Volume: calculated and measured

### NaCSO3Cl3·H2O (P21/c)
| source | value | notes |
|---|---|---|
| lab | 15.99 Å³/atom | 291 K, diffraction |
| r2SCAN+rVV10 | 14.95 Å³/atom | calculated |

### Mn2(AsO4)(OH) (Pnnm)
| source | value | notes |
|---|---|---|
| lab | 13.04 Å³/atom | 293 K, diffraction |
| r2SCAN+U | 13.1 Å³/atom | calculated |

### Sb4S5Cl2 (Pnma)
| source | value | notes |
|---|---|---|
| lab | 25.54 Å³/atom | diffraction |
| r2SCAN+rVV10 | 25.88 Å³/atom | calculated |

### Gd5Si3 (P63/mcm)
| source | value | notes |
|---|---|---|
| lab | 25.19 Å³/atom | diffraction |
| PBE+D3 | 24.4 Å³/atom | calculated |
| LDA | 23.47 Å³/atom | calculated |
| r2SCAN | 25.56 Å³/atom | calculated |
| PBE0 | 25.63 Å³/atom | calculated |
| PBEsol | 24.46 Å³/atom | calculated |
| r2SCAN+rVV10 | 25.25 Å³/atom | calculated |
| HSEsol | 24.94 Å³/atom | calculated |
| HSE06 | 25.65 Å³/atom | calculated |